Calculated properties

According to HSE, a Cd$_\text{Zn}$ center in Zn$_2$AgMg$_5$ in No. 140 (x_Cd = 12.5%) has a density of electronic states g(E) within roughly 0.4 eV on either side of the Fermi level of 0.289 states/eV per atom.
According to WC, P substituting for S (4-fold site) in Sc3S4 in Cmmm (6.25% P) has a density of electronic states g(E) within roughly 0.4 eV on either side of the Fermi level of 0.223 states/eV per atom.
According to r²SCAN, a neutral W$_\text{Rh}$ center in Co$_3$Rh$_3$W$_2$ in No. 187 (supercell size: 24 atoms) has a density of electronic states g(E) within roughly 0.4 eV on either side of the Fermi level of 0.635 states/eV per atom, a spin polarisation in the vicinity of the Fermi level of -8.12 %, a total magnetization of the cell of 10.23 Bohr magnetons and a largest local magnetic moment (spin contribution) of 1.454 Bohr magnetons.
At the r²SCAN level, Mg3La2YAg3 in Amm2 shows a density of electronic states g(E) within roughly 0.4 eV on either side of the Fermi level of 0.874 states/eV per atom.
According to OFR2, a neutral Si-on-Ni antisite (next to 5 Si and 3 V) in VNi2Si3 in R3m (24-atom cell) has a density of electronic states g(E) within roughly 0.4 eV on either side of the Fermi level of 0.546 states/eV per atom.
According to GGA-PBEsol, a Ca$_\text{Mg}$ center in MnIn$_3$Mg$_2$S$_8$ in No. 166 (1/4 substitution) has a density of electronic states g(E) within roughly 0.4 eV on either side of the Fermi level of 0.220 states/eV per atom, a spin polarisation in the vicinity of the Fermi level of 17.37 %, a total magnetization of the cell of 7.995 Bohr magnetons and a largest local magnetic moment (spin contribution) of 4.030 Bohr magnetons.
At the TPSS level, GaAlSr$_2$Ba$_4$O$_2$ in No. 139 shows a density of electronic states g(E) within roughly 0.4 eV on either side of the Fermi level of 0.679 states/eV per atom.
At the HSE level, a Fe$_\text{Ir}$ center in Ir$_3$Ca$_5$O$_{12}$ in No. 189 (1/6 substitution) (remark: doubtful: the cells may be in different spin or electronic states, so their differences needn't come from the stated change) shows a density of electronic states g(E) within roughly 0.4 eV on either side of the Fermi level of 0.077 states/eV per atom.
At the MS-B86bl level, a Ga$_\text{Ir}$ center in A15 IrNb$_3$ (x_Ga = 12.5%) shows a density of electronic states g(E) within roughly 0.4 eV on either side of the Fermi level of 0.756 states/eV per atom.
According to SG4, a Cl$_\text{N}$ center in V$_4$N$_2$PAs in No. 187 (1/8 substitution) has a density of electronic states g(E) within roughly 0.4 eV on either side of the Fermi level of 0.684 states/eV per atom.
At the GGA-PBEsol level, Ca substituting for Sr in SrMgInAl2 in Imm2 (1 in 9) shows a density of electronic states g(E) within roughly 0.4 eV on either side of the Fermi level of 0.302 states/eV per atom.
At the r2SCAN+SOC level, Lu substituting for Sc in rock-salt ScSe in Fm-3m (1 in 16) shows a density of electronic states g(E) within roughly 0.4 eV on either side of the Fermi level of 0.623 states/eV per atom.
At the LDA level, a neutral B$_\text{i}$ center in Ni$_4$Mg$_3$P$_4$ in No. 12 (supercell size: 33 atoms) shows a density of electronic states g(E) within roughly 0.4 eV on either side of the Fermi level of 0.405 states/eV per atom.
At the GGA-PBEsol level, D019 GaFe$_3$ shows a density of electronic states g(E) within roughly 0.4 eV on either side of the Fermi level of 0.832 states/eV per atom, a spin polarisation in the vicinity of the Fermi level of -0.68 % and a largest local magnetic moment (spin contribution) of 2.163 Bohr magnetons. Measurements on GaFe3 (Fm-3m) find an ordered moment of 1.7 μB (for Fe).
At the r2SCAN+rVV10 level, Co$_2$MnMo in No. 123 (remark: doubtful) shows a density of electronic states g(E) within roughly 0.4 eV on either side of the Fermi level of 0.709 states/eV per atom, a spin polarisation in the vicinity of the Fermi level of 1.38 % and a largest local magnetic moment (spin contribution) of 3.260 Bohr magnetons.
At the N12 level, Al$_2$Mo$_5$Ti in No. 115 shows a density of electronic states g(E) within roughly 0.4 eV on either side of the Fermi level of 0.670 states/eV per atom.
According to r2SCAN+D3(BJ), MgLa$_2$CBi in No. 123 (remark: doubtful) has a density of electronic states g(E) within roughly 0.4 eV on either side of the Fermi level of 0.453 states/eV per atom.
According to TPSS, a S$_\text{O}$ center (next to 4 Y) in TaY$_6$O$_{12}$ in No. 148 (x_S = 8.33%) has a density of electronic states g(E) within roughly 0.4 eV on either side of the Fermi level of 0.170 states/eV per atom.
According to HSE, ZnIr$_3$La$_2$Ge$_4$ in No. 21 has a density of electronic states g(E) within roughly 0.4 eV on either side of the Fermi level of 0.461 states/eV per atom.
At the r²SCAN level, Sn4BiAsP in P21/m shows a density of electronic states g(E) within roughly 0.4 eV on either side of the Fermi level of 0.346 states/eV per atom and a ΔH$_{mix}$ relative to Sn$_4$BiP$_2$ (R$\bar{3}$m) and Sn$_4$BiAs$_2$ (R$\bar{3}$m) of 2.194 meV atom⁻¹.
According to optB88-vdW, a Sb$_\text{Ti}$ center in r-Al$_2$Ti (1/8 substitution) has a density of electronic states g(E) within roughly 0.4 eV on either side of the Fermi level of 0.523 states/eV per atom.
At the r2SCAN+rVV10 level, L12 Pd$_3$Fe shows a density of electronic states g(E) within roughly 0.4 eV on either side of the Fermi level of 0.703 states/eV per atom, a spin polarisation in the vicinity of the Fermi level of -45.34 % and a largest local magnetic moment (spin contribution) of 3.568 Bohr magnetons. As measured, it has an ordered moment of 2.7 μB (Cu3Au type, for Fe).
According to TM, Co2Ga3 in P-3m1 has a density of electronic states g(E) within roughly 0.4 eV on either side of the Fermi level of 0.779 states/eV per atom.
According to r²SCAN, a Cl$_\text{C}$ center (next to 4 Hf, 1 Nb and 1 Ta) in NbTaHf$_2$C$_4$ in No. 139 (1/16 substitution) has a density of electronic states g(E) within roughly 0.4 eV on either side of the Fermi level of 0.266 states/eV per atom.
According to HSE, a Sn$_\text{Mg}$ center in AgMgSr$_2$ in No. 123 (1/8 substitution) has a density of electronic states g(E) within roughly 0.4 eV on either side of the Fermi level of 0.669 states/eV per atom.
According to r2SCAN-L, VW$_3$Se$_5$Te$_3$ in No. 6 has a density of electronic states g(E) within roughly 0.4 eV on either side of the Fermi level of 0.405 states/eV per atom.
At the r²SCAN level, AlPd$_3$Ni$_4$ in No. 69 (remark: doubtful) shows a density of electronic states g(E) within roughly 0.4 eV on either side of the Fermi level of 0.833 states/eV per atom.
At the HISS level, PtTi$_3$C$_2$ in No. 194 shows a density of electronic states g(E) within roughly 0.4 eV on either side of the Fermi level of 0.351 states/eV per atom.
According to r²SCAN, ytterbium nickel borocarbide (YbNi$_2$B$_2$C) in No. 139 (remark: doubtful) has a density of electronic states g(E) within roughly 0.4 eV on either side of the Fermi level of 1.649 states/eV per atom.
At the r²SCAN level, Ti3Se in I-4 shows a density of electronic states g(E) within roughly 0.4 eV on either side of the Fermi level of 0.777 states/eV per atom.
According to OFR2, an Ag$_\text{In}$ center (8-fold site) in BiSn$_4$In$_{10}$ in No. 87 (1/20 substitution) has a density of electronic states g(E) within roughly 0.4 eV on either side of the Fermi level of 0.383 states/eV per atom.
At the r²SCAN level, a Ca$_\text{La}$ center in Ni$_3$RuLa$_2$ in No. 166 (1/8 substitution) shows a density of electronic states g(E) within roughly 0.4 eV on either side of the Fermi level of 0.783 states/eV per atom.